First-principles data

Crystal	Symmetry	System	Functional	Remark	E_f [eV atom⁻¹]	measured
SnPt2S2Te4	-	sheet	DFT (PBEsol)	-	-0.3	-
monoclinic ScIn5Y2N8	Pm, #6	-	PET-OMat-S (machine-learned potential)	-	-0.5	-
orthorhombic Zr2SiGe	Pmn2_1, #31	-	DFT (PBE)	doubtful: it includes the strain energy of another functional's geometry	-0.9	-
GaAl3As4	Cm	-	DFT (PBE)	doubtful: it includes the strain energy of another functional's geometry	-0.4	-
Zr3TiS8	-	freestanding sheet	SevenNet-0 (machine-learned potential)	-	-1.4	-
monoclinic Ta5Sb2As2	C2/m, #12	-	revPBE	doubtful: it includes the strain energy of another functional's geometry	-0.3	-
orthorhombic AlBN2	Imm2, #44	-	r2SCAN meta-GGA	doubtful: it includes the strain energy of another functional's geometry	-1.0	-
ScIn2Cu3O6	C2/m	-	r2SCAN meta-GGA	-	-1.7	-
orthorhombic tantalum(V) nitride	Cmcm, #63	-	PET-OMat-S (machine-learned potential)	-	-1.1	formation enthalpy = -849.8 kJ/mol, or -1.101 eV/atom (powder, high-temperature oxide melt drop solution calorimetry)
BaSi2	P6/mmm	-	r2SCAN+SOC	doubtful: it includes the strain energy of another functional's geometry	-0.4	BaSi2 (Pnma): formation enthalpy = -36.6 kcal/mol (298 K)
trigonal BaSrMnSnO6	P3m1, #156	-	r2SCAN meta-GGA	doubtful: it includes the strain energy of another functional's geometry	-2.4	-
tetragonal Cs2PbSnBr6	P4/mmm, #123	-	DFT (PBEsol)	-	-1.4	-
orthorhombic WMoSe2Te2	Imm2, #44	-	PET-MAD-S 1.6+D3(BJ) (machine-learned potential)	-	-0.4	-
tetragonal K5Sr2As3	I4/mmm, #139	-	PBE+D3(BJ)	-	-0.7	-
rhombohedral PtNiCuAl3	R3m, #160	-	DFT-LDA	doubtful: it includes the strain energy of another functional's geometry	-0.3	-
trigonal Al3NPAs	P3m1, #156	-	DFT-LDA	doubtful: it includes the strain energy of another functional's geometry	-0.6	-
WVS4	P-6m2	-	DFT-LDA	doubtful: it includes the strain energy of another functional's geometry	-1.1	-
monoclinic CSi2N4	P2_1/m, #11	-	r2SCAN meta-GGA	-	-0.5	-
monoclinic Mo2S3Se	Cm, #8	-	PET-MAD-S 1.6 (machine-learned potential)	doubtful: it includes the strain energy of another functional's geometry	-0.9	-
orthorhombic Hg2PbSn	Cmmm, #65	-	DFT (PBEsol)	-	0.0	-
monoclinic Cd2ZnHgSSe3	Pm, #6	-	r2SCAN meta-GGA	doubtful: it includes the strain energy of another functional's geometry	-0.7	-
MgCdCl4	P2/c	-	PBE+D3(BJ)	-	-1.6	-
orthorhombic Ti2Zr3N5	Immm, #71	-	revPBE	-	-1.8	-
monteponite (cadmium oxide)	-	-	AM05	doubtful: it includes the strain energy of another functional's geometry	-1.1	formation enthalpy = -258.4 kJ/mol (298 K, Kubaschewski thermochemical tables)
monoclinic Sc4PdPtCd2Zn4	Cm, #8	-	DFT (PBEsol)	-	-0.5	-
monoclinic Sb4Se3Te3	C2/m, #12	-	DFT (PBEsol)	-	-0.2	-
orthorhombic GeSi5	Imm2, #44	-	DFT (PBEsol)	-	0.0	-
trigonal HfZrVN3	P3m1, #156	-	r2SCAN meta-GGA	doubtful: it includes the strain energy of another functional's geometry	-1.6	-
RbO	Immm	-	r2SCAN meta-GGA	-	-1.2	formation enthalpy = -472 kJ/mol for Rb2O2 (298 K)
monoclinic InGaB2Sb4	Cm, #8	-	DFT (PBE)	-	0.3	-
monoclinic GeSiO4	C2, #5	-	rSCAN	-	-2.4	-
rhombohedral SrCa3Sc2Ru2O12	R3, #146	-	DFT (PBE)	-	-2.5	-